Crystal, Space group, System, Method, Remark, ω_max(Γ) [cm⁻¹], experiment
Cd2ZnSe3, No. 9, -, SevenNet-0 (machine-learned potential), without LO-TO splitting, 191, -
Rb2NbSeI2Br3, Fmm2, -, PBEsol, without LO-TO splitting, 337, -
Y2CoGe3, No. 8, -, PET-OMat-S (machine-learned potential), without LO-TO splitting, 276, -
NbNi2Ga, No. 225, fixed VNi2Ga cell, r2SCAN, without LO-TO splitting, 247, -
rock-salt barium oxide, -, under biaxial strain of +1% in the (110) plane, r2SCAN, without LO-TO splitting, 107, unstrained BaO (Fm-3m): highest zone-centre phonon = 146 cm⁻¹ (infrared TO mode)
TaMo2, Cmcm, -, SevenNet-0 (machine-learned potential), without LO-TO splitting, 180, -
Hf4N, Pm-3m, -, r2SCAN, without LO-TO splitting, 480, -
Hg4S2SeTe, No. 38, fixed Cd4S2SeTe cell, PET-OMat-S+D3(BJ) (machine-learned potential), without LO-TO splitting, 255, -